Simulation summary

## ZrTiO4 (space group I-4m2), (100) surface, 7.8 Å film
PBEsol results
calculated band gap: 2.9 eV
expt.: bulk ZrTiO4 (alloy, Pbcn): band gap = 3.65 eV (diffuse reflectance at room temperature)

## BaSrHfZrO6 (space group P4/nmm)
MACE-MPA-0+D3(BJ) (machine-learned potential) results
volume: 15 Å³/atom

## SiS₂ (space group Pa-3)
PBEsol results
energy of formation: -0.3 eV/atom
expt.: SiS2 (Ibam): formation enthalpy = -0.8658 eV/atom (298 K)

## InPbTe2 (space group P4/mmm)
PBEsol results
density of states within about 0.2 eV of the Fermi level: 0.409 states/eV per atom
mean Fermi velocity: 5.673 10⁵ m/s

## ordered Ge₀.₅Sn₀.₅O₂ (space group Cmmm)
HSE06@PBE results
calculated band gap: 2.9 eV

## rhombohedral NbLiO₃ (space group R3c), neutral Li vacancy, supercell size: 40 atoms
AM05 results
net spin moment of the cell: 1 μB
largest spin moment on one atom: 0.117 μB

## ordered In₀.₂₅Ga₀.₇₅Se₀.₂₅S₀.₇₅ (space group P3m1)
PBE+D3(BJ) results
lattice constant a: 3.712 Å
lattice constant c: 15.78 Å

## (110) cubic GaN surface, 6.4 Å thick film
PBE results
ionization energy: 5.8 eV
expt.: GaN (P63mc): ionisation energy = 7.5 eV (p-type; sum of electron affinity and band gap)

## B₂Al₃P₄As (space group R3m), neutral P vacancy (site 3 of 4), supercell size: 40 atoms
AM05 results
remark: doubtful: the moment doesn't fit the electron count, so bands are partly filled on this k-mesh
net spin moment of the cell: 0.778 μB
largest spin moment on one atom: 0.152 μB

## Fe2CoCu (space group Pmmm), (110) surface, 8.3 Å film
LDA results
remark: doubtful: it includes the strain energy of another functional's geometry
surface energy: 2.5 J/m2

## Zr3Si (space group P42/n), (100) surface, 10.9 Å film
r²SCAN results
surface energy: 1.9 J/m2

## rock-salt NaBr (space group Fm-3m), (001) surface, 9.1 Å film
PBE results
electron affinity: 2.2 eV
expt.: NaBr (Fm-3m): electron affinity = 0.4 eV (experimental parameter quoted from the review by Poole et al.)

## BiSbSe₂I₂ (space group Pmn2₁), Te substituting for Se (next to 1 Bi and 2 Sb), substitution level 1/8
PBE+D3(BJ) results
lattice constant a: 4.168 Å
lattice constant b: 8.684 Å
lattice constant c: 10.54 Å
mean distance from the doped site to its 3 nearest neighbours: 2.948 Å
change in volume per atom: 1.541 %

## ordered InTe₀.₅Se₀.₅, ultrathin sheet
WC results
remark: doubtful
ionization energy: 5.4 eV

## (100) ordered CdS₀.₈Se₀.₂ surface (space group Imm2), 8.3 Å thick film
PBEsol results
surface energy: 0.4 J/m2

## Al2O3 (space group R-3), neutral Al vacancy (site 3 of 3), 40-atom cell
LDA results
calculated widest gap near the Fermi level: 5.390 eV
calculated gap between filled and empty levels: 0.000 eV
expt.: undoped Al2O3 (R-3c): band gap = 9.0 eV